Calculated properties

ordered Mo0.5W0.5V4 (P-1, no. 2) by DFT-HSE06 => calculated electronic band gap 0.00 eV
MoZn8 (I4/mmm, no. 139), same cell size and shape as MoPd8 by DFT-PBEsol => calculated electronic band gap 0.00 eV
Fe2CoNi (F222, no. 22) by DFT-HSE06 => calculated electronic band gap 0.00 eV
ordered Hg0.6Zn0.4Te (I-4m2, no. 119), -1.2% uniaxial strain parallel to [001] by B3PW91 (remark: doubtful: the k-mesh, or the interpolation on it, may be too coarse) => calculated electronic band gap 0.88 eV
monoclinic nitrogen(IV) oxide (P21/c, no. 14), under 2 GPa pressure by HSE06+D3 => calculated electronic band gap 4.23 eV
TaRhCoZn (I-4m2), at 20 GPa by DFT-HSE06 => calculated electronic band gap 0.00 eV
silver aluminum disulfide (AgAlS2) (P3m1, no. 156), +3% equibiaxial strain in (0001) by MVS => calculated electronic band gap 2.61 eV [expt.: unstrained AgAlS2 (I-42d): band gap 3.13 eV (single crystal, room-temperature gap)]
BiSb3O8 (C2, no. 5), +2% equibiaxial strain in (001) by B3LYP => calculated electronic band gap 4.03 eV
ordered Ge0.5Sn0.5O2 (Pmmm, no. 47) by DFT-HSE06 => calculated electronic band gap 2.74 eV
trigonal BaSi2 (P-3m1), +5.4% shear strain between [0001] and [1-100] by DFT-r2SCAN => calculated electronic band gap 0.00 eV [expt.: unstrained BaSi2 (Pnma): band gap 1.24 eV (diffuse reflectance)]
KCd2InSe4 (I-42m, no. 121) by DFT-PBEsol (remark: doubtful: it relaxed to a cell whose proportions differ from the given one's by over 8%) => calculated electronic band gap 0.72 eV
hafnium germanate (HfGeO4) (Pmn21, no. 31) by DFT-PBEsol => calculated electronic band gap 2.07 eV
Hf2NbSe2Te4 (P3m1), +1.5% uniaxial strain along [11-20], other dimensions held by HSE12s => calculated electronic band gap 0.00 eV
Sr2CaS3 (P-3m1, no. 164) by DD-RSH-CAM => calculated electronic band gap 4.04 eV
potassium hexafluoroiodate(V) (KIF6) (R-3, no. 148) by RS-DDH => calculated electronic band gap 7.06 eV
MgHf4InN2 (P-6m2), on the lattice of MgTi4InN2 by MS-B86bl => calculated electronic band gap 0.00 eV
Y6WO12 (R-3, no. 148), -3% equibiaxial strain in (11-20) by HISS+SOC => calculated electronic band gap 5.05 eV
ZrMo2VSi4 (Pmm2) by HSEsol+SOC => calculated electronic band gap 0.00 eV
CuPbAsO4 (P-1), -1.5% biaxial strain in the (001) plane by EV93 => calculated electronic band gap 2.22 eV
Ga2AlBi3 (Pmm2, no. 25) by DFT-PBEsol => calculated electronic band gap 0.00 eV
RhY (Pm-3m, no. 221), same cell size and shape as RhIn by DFT-PBEsol => calculated electronic band gap 0.00 eV
Mg3Be2CdTe6 (Cm) by DFT-HSE06 => calculated electronic band gap 2.92 eV
SnHf2SiO8 (P2/m, no. 10), same cell size and shape as SnGe2SiO8 by DFT-HSE06 => calculated electronic band gap 4.88 eV
Mg4Cu3Ga (P4/mmm), on the lattice of Mg4Au3Ga by MS-B86bl => calculated electronic band gap 0.00 eV